Calculated properties

1. LaGaSe2 (space group Cm): r2SCAN+rVV10 and r2SCAN frequency of the strongest Raman-active phonon 127 cm^-1, percentage of the total Raman spectral area in the strongest line 20, absolute Raman efficiency of the dominant peak 12000 ×10⁻⁹ per cm per sr, Raman efficiency (total) 59000 ×10⁻⁹ per cm per sr, average high-frequency dielectric constant ε∞ 11.53
2. corderoite (Hg3S2Cl2): r2SCAN+rVV10 and r2SCAN frequency of the strongest Raman-active phonon 283 cm^-1, percentage of the total Raman spectral area in the strongest line 25, absolute Raman efficiency of the dominant peak 820 ×10⁻⁹ per cm per sr, Raman efficiency (total) 3200 ×10⁻⁹ per cm per sr, average high-frequency dielectric constant ε∞ 4.93
3. orthorhombic BaSi6ON8 (space group Imm2, orthorhombic): r2SCAN meta-GGA frequency of the strongest Raman-active phonon 192 cm^-1, percentage of the total Raman spectral area in the strongest line 18, absolute Raman efficiency of the dominant peak 21 ×10⁻⁹ per cm per sr, Raman efficiency (total) 110 ×10⁻⁹ per cm per sr, average high-frequency dielectric constant ε∞ 3.97
4. orthorhombic SnSrS3 (space group Pnma, orthorhombic): r2SCAN meta-GGA frequency of the strongest Raman-active phonon 300 cm^-1, percentage of the total Raman spectral area in the strongest line 37, absolute Raman efficiency of the dominant peak 7200 ×10⁻⁹ per cm per sr, Raman efficiency (total) 19000 ×10⁻⁹ per cm per sr, average high-frequency dielectric constant ε∞ 7.06
5. monoclinic MoBa2O3F4 (space group Cc, monoclinic): r2SCAN meta-GGA frequency of the strongest Raman-active phonon 928 cm^-1, percentage of the total Raman spectral area in the strongest line 16, absolute Raman efficiency of the dominant peak 190 ×10⁻⁹ per cm per sr, Raman efficiency (total) 1200 ×10⁻⁹ per cm per sr, average high-frequency dielectric constant ε∞ 3.10
6. orthorhombic Li4GeO4 (space group Cmcm, orthorhombic): r2SCAN meta-GGA frequency of the strongest Raman-active phonon 759 cm^-1, percentage of the total Raman spectral area in the strongest line 54, absolute Raman efficiency of the dominant peak 77 ×10⁻⁹ per cm per sr, Raman efficiency (total) 140 ×10⁻⁹ per cm per sr, average high-frequency dielectric constant ε∞ 2.80
7. Al2GeTe (space group I-42d): r2SCAN+rVV10 and r2SCAN frequency of the strongest Raman-active phonon 293 cm^-1, percentage of the total Raman spectral area in the strongest line 48, absolute Raman efficiency of the dominant peak 2000 ×10⁻⁹ per cm per sr, Raman efficiency (total) 4100 ×10⁻⁹ per cm per sr, average high-frequency dielectric constant ε∞ 10.04
8. stannite InZn2CuS4 (space group I-42m, tetragonal): r2SCAN meta-GGA frequency of the strongest Raman-active phonon 292 cm^-1, percentage of the total Raman spectral area in the strongest line 47, absolute Raman efficiency of the dominant peak 3200 ×10⁻⁹ per cm per sr, Raman efficiency (total) 6800 ×10⁻⁹ per cm per sr, average high-frequency dielectric constant ε∞ 6.57
9. ottemannite Sn2S3: r2SCAN+rVV10 and r2SCAN frequency of the strongest Raman-active phonon 307 cm^-1, percentage of the total Raman spectral area in the strongest line 40, absolute Raman efficiency of the dominant peak 12000 ×10⁻⁹ per cm per sr, Raman efficiency (total) 31000 ×10⁻⁹ per cm per sr, average high-frequency dielectric constant ε∞ 8.61
10. orthorhombic Mg10Si3O14F4 (space group Pnnm, orthorhombic): r2SCAN meta-GGA frequency of the strongest Raman-active phonon 692 cm^-1, percentage of the total Raman spectral area in the strongest line 18, absolute Raman efficiency of the dominant peak 5.1 ×10⁻⁹ per cm per sr, Raman efficiency (total) 28 ×10⁻⁹ per cm per sr, average high-frequency dielectric constant ε∞ 2.67
11. CaCO3 (space group P321): r2SCAN meta-GGA frequency of the strongest Raman-active phonon 1093 cm^-1, percentage of the total Raman spectral area in the strongest line 22, absolute Raman efficiency of the dominant peak 21 ×10⁻⁹ per cm per sr, Raman efficiency (total) 96 ×10⁻⁹ per cm per sr, average high-frequency dielectric constant ε∞ 2.62 [lab value: CaCO3 (R-3c): electronic permittivity = 2.63 (in the basal plane, infrared reflectance)]
12. orthorhombic Te2SO4F6 (space group P212121, orthorhombic): r2SCAN meta-GGA frequency of the strongest Raman-active phonon 523 cm^-1, percentage of the total Raman spectral area in the strongest line 12, absolute Raman efficiency of the dominant peak 98 ×10⁻⁹ per cm per sr, Raman efficiency (total) 830 ×10⁻⁹ per cm per sr, average high-frequency dielectric constant ε∞ 2.67
13. orthorhombic SnMg2GeN4 (space group Pmn21, orthorhombic): r2SCAN meta-GGA frequency of the strongest Raman-active phonon 592 cm^-1, percentage of the total Raman spectral area in the strongest line 20, absolute Raman efficiency of the dominant peak 180 ×10⁻⁹ per cm per sr, Raman efficiency (total) 910 ×10⁻⁹ per cm per sr, average high-frequency dielectric constant ε∞ 5.12
14. trigonal BaGeTeO6 (space group P312, trigonal): r2SCAN meta-GGA frequency of the strongest Raman-active phonon 712 cm^-1, percentage of the total Raman spectral area in the strongest line 81, absolute Raman efficiency of the dominant peak 270 ×10⁻⁹ per cm per sr, Raman efficiency (total) 330 ×10⁻⁹ per cm per sr, average high-frequency dielectric constant ε∞ 3.24
15. hexagonal Sc2O2S (space group P63/mmc, hexagonal): r2SCAN meta-GGA frequency of the strongest Raman-active phonon 480 cm^-1, percentage of the total Raman spectral area in the strongest line 31, absolute Raman efficiency of the dominant peak 250 ×10⁻⁹ per cm per sr, Raman efficiency (total) 830 ×10⁻⁹ per cm per sr, average high-frequency dielectric constant ε∞ 5.81
16. Tm2Ti2O7 (space group Fd-3m): r2SCAN meta-GGA frequency of the strongest Raman-active phonon 310 cm^-1, percentage of the total Raman spectral area in the strongest line 60, absolute Raman efficiency of the dominant peak 640 ×10⁻⁹ per cm per sr, Raman efficiency (total) 1100 ×10⁻⁹ per cm per sr, average high-frequency dielectric constant ε∞ 5.39
17. Sn3O4 (space group P21/c): r2SCAN+rVV10 and r2SCAN frequency of the strongest Raman-active phonon 172 cm^-1, percentage of the total Raman spectral area in the strongest line 42, absolute Raman efficiency of the dominant peak 1700 ×10⁻⁹ per cm per sr, Raman efficiency (total) 4200 ×10⁻⁹ per cm per sr, average high-frequency dielectric constant ε∞ 5.61
18. monoclinic Sc4Y3LaO12 (space group Pm, monoclinic): r2SCAN meta-GGA frequency of the strongest Raman-active phonon 446 cm^-1, percentage of the total Raman spectral area in the strongest line 10, absolute Raman efficiency of the dominant peak 37 ×10⁻⁹ per cm per sr, Raman efficiency (total) 360 ×10⁻⁹ per cm per sr, average high-frequency dielectric constant ε∞ 4.42
19. cubic Y2O3 (space group Ia-3): r2SCAN meta-GGA frequency of the strongest Raman-active phonon 375 cm^-1, percentage of the total Raman spectral area in the strongest line 69, absolute Raman efficiency of the dominant peak 140 ×10⁻⁹ per cm per sr, Raman efficiency (total) 200 ×10⁻⁹ per cm per sr, average high-frequency dielectric constant ε∞ 3.75 [lab value: electronic permittivity = 3.64]
20. tetragonal YbClF (space group P4/nmm, tetragonal): r2SCAN meta-GGA frequency of the strongest Raman-active phonon 122 cm^-1, percentage of the total Raman spectral area in the strongest line 71, absolute Raman efficiency of the dominant peak 400 ×10⁻⁹ per cm per sr, Raman efficiency (total) 570 ×10⁻⁹ per cm per sr, average high-frequency dielectric constant ε∞ 3.84
21. tetragonal SnCu2CaS4 (space group I-42m, tetragonal): r2SCAN meta-GGA frequency of the strongest Raman-active phonon 328 cm^-1, percentage of the total Raman spectral area in the strongest line 50, absolute Raman efficiency of the dominant peak 16000 ×10⁻⁹ per cm per sr, Raman efficiency (total) 32000 ×10⁻⁹ per cm per sr, average high-frequency dielectric constant ε∞ 7.09
22. monoclinic Al7BN8 (space group Cm, monoclinic): r2SCAN meta-GGA frequency of the strongest Raman-active phonon 424 cm^-1, percentage of the total Raman spectral area in the strongest line 13, absolute Raman efficiency of the dominant peak 36 ×10⁻⁹ per cm per sr, Raman efficiency (total) 270 ×10⁻⁹ per cm per sr, average high-frequency dielectric constant ε∞ 4.34
23. Er3CuSnS7 (space group P63): r2SCAN meta-GGA frequency of the strongest Raman-active phonon 350 cm^-1, percentage of the total Raman spectral area in the strongest line 53, absolute Raman efficiency of the dominant peak 3700 ×10⁻⁹ per cm per sr, Raman efficiency (total) 6900 ×10⁻⁹ per cm per sr, average high-frequency dielectric constant ε∞ 7.15
24. cubic CoVGe (space group F-43m, cubic): r2SCAN meta-GGA frequency of the strongest Raman-active phonon 257 cm^-1, percentage of the total Raman spectral area in the strongest line 76, absolute Raman efficiency of the dominant peak 16000 ×10⁻⁹ per cm per sr, Raman efficiency (total) 21000 ×10⁻⁹ per cm per sr, average high-frequency dielectric constant ε∞ 24.94
25. gamma-P3N5 (space group Imm2, orthorhombic): r2SCAN meta-GGA frequency of the strongest Raman-active phonon 250 cm^-1, percentage of the total Raman spectral area in the strongest line 28, absolute Raman efficiency of the dominant peak 190 ×10⁻⁹ per cm per sr, Raman efficiency (total) 700 ×10⁻⁹ per cm per sr, average high-frequency dielectric constant ε∞ 4.83
26. monoclinic Cr2Rb2O7 (space group C2/c, monoclinic): r2SCAN meta-GGA frequency of the strongest Raman-active phonon 980 cm^-1, percentage of the total Raman spectral area in the strongest line 21, absolute Raman efficiency of the dominant peak 140 ×10⁻⁹ per cm per sr, Raman efficiency (total) 660 ×10⁻⁹ per cm per sr, average high-frequency dielectric constant ε∞ 2.76
27. orthorhombic ThSO6H2 (space group Pnma, orthorhombic): r2SCAN meta-GGA frequency of the strongest Raman-active phonon 1033 cm^-1, percentage of the total Raman spectral area in the strongest line 16, absolute Raman efficiency of the dominant peak 63 ×10⁻⁹ per cm per sr, Raman efficiency (total) 390 ×10⁻⁹ per cm per sr, average high-frequency dielectric constant ε∞ 2.83
28. BaAu2GeSeS3 (space group P1): r2SCAN+rVV10 and r2SCAN frequency of the strongest Raman-active phonon 52 cm^-1, percentage of the total Raman spectral area in the strongest line 27, absolute Raman efficiency of the dominant peak 3200 ×10⁻⁹ per cm per sr, Raman efficiency (total) 12000 ×10⁻⁹ per cm per sr, average high-frequency dielectric constant ε∞ 6.52
29. NaLaSe2 (space group R-3m): r2SCAN+rVV10 and r2SCAN frequency of the strongest Raman-active phonon 122 cm^-1, percentage of the total Raman spectral area in the strongest line 55, absolute Raman efficiency of the dominant peak 470 ×10⁻⁹ per cm per sr, Raman efficiency (total) 850 ×10⁻⁹ per cm per sr, average high-frequency dielectric constant ε∞ 5.37
30. PdF2-type MgF2: r2SCAN meta-GGA frequency of the strongest Raman-active phonon 197 cm^-1, percentage of the total Raman spectral area in the strongest line 44, absolute Raman efficiency of the dominant peak 0.42 ×10⁻⁹ per cm per sr, Raman efficiency (total) 0.95 ×10⁻⁹ per cm per sr, average high-frequency dielectric constant ε∞ 2.05 [lab value: MgF2 (rutile, P42/mnm): electronic permittivity = 1.9]
31. yttrium aluminium monoclinic (Al2Y4O9): r2SCAN meta-GGA frequency of the strongest Raman-active phonon 380 cm^-1, percentage of the total Raman spectral area in the strongest line 6, absolute Raman efficiency of the dominant peak 9.3 ×10⁻⁹ per cm per sr, Raman efficiency (total) 160 ×10⁻⁹ per cm per sr, average high-frequency dielectric constant ε∞ 3.46
32. hexagonal InK6Te4Cl (space group P63mc, hexagonal): r2SCAN+rVV10 and r2SCAN frequency of the strongest Raman-active phonon 139 cm^-1, percentage of the total Raman spectral area in the strongest line 32, absolute Raman efficiency of the dominant peak 260 ×10⁻⁹ per cm per sr, Raman efficiency (total) 810 ×10⁻⁹ per cm per sr, average high-frequency dielectric constant ε∞ 3.94